With HSEsol, we obtain for triclinic C10H8Cl2CuI2N2 in P-1 (uniaxial strain ε = +0.5% along [100]) a computed electronic band gap of 2.86 eV.

With GGA-PBEsol, we obtain for tetragonal PtW8 in I4/mmm (P = 12 GPa) a computed electronic band gap of 0.00 eV.

Calculations on Mg2AgAu3Zn10 in Cm with GGA-PBEsol yield a computed electronic band gap of 0.00 eV.

Calculations on monoclinic Ga3BN2P2 in Pm with HSE yield a computed electronic band gap of 0.00 eV.

With HSE, we obtain for orthorhombic MnCl2 in Cmc2_1 a computed electronic band gap of 4.99 eV.

With HSE, we obtain for orthorhombic Ga2Co3Ni3 in Pmmm (+2.4% isotropic strain within the (001) plane) (remark: doubtful: the cell isn't fully relaxed) a computed electronic band gap of 0.00 eV.

With HSE, we obtain for open-framework Si (Si24) (ε = +1.6% along [001], all other strain components zero) a computed electronic band gap of 1.09 eV. Measurements on unstrained Si (Cmcm) find a band gap of 1.29 eV (powder, optical absorption edge).

With r²SCAN+rVV10, we obtain for tetragonal Al5NbTi2 in I4/mmm a computed electronic band gap of 0.00 eV.

With DD-PBE0, we obtain for triclinic Ge2H7N3O2 in P-1 a computed electronic band gap of 6.28 eV.

Calculations on hexagonal Fe5Ca in P6/mmm with PBEsol+DMFT yield a computed electronic band gap of 0.00 eV.

Calculations on monoclinic GeTeS4 in P2/m (at the lattice parameters of SnTeS4) with r²SCAN+D3(BJ) yield a computed electronic band gap of 0.15 eV.

Calculations on rhombohedral Ga4In3SbAs6 in R3m (+2% biaxial (0001) strain at constant perpendicular cell length) with r²SCAN yield a computed electronic band gap of 0.00 eV.

With HSE, we obtain for cubic AlBaBr6 in Fm-3m (P = 6 GPa) a computed electronic band gap of 0.00 eV.

Calculations on orthorhombic AgNiRh2Co2 in Amm2 (at the lattice parameters of Co2Cu2NiAg) with GGA-PBEsol yield a computed electronic band gap of 0.00 eV.

Calculations on Li3CuCl6 in R3 with PBEsol+U+D3(BJ) yield a computed electronic band gap of 0.39 eV.

Calculations on trigonal Zn5MgS4Se2 in P3m1 (P = 2 GPa) with evGW0@PBEsol yield a computed electronic band gap of 3.00 eV.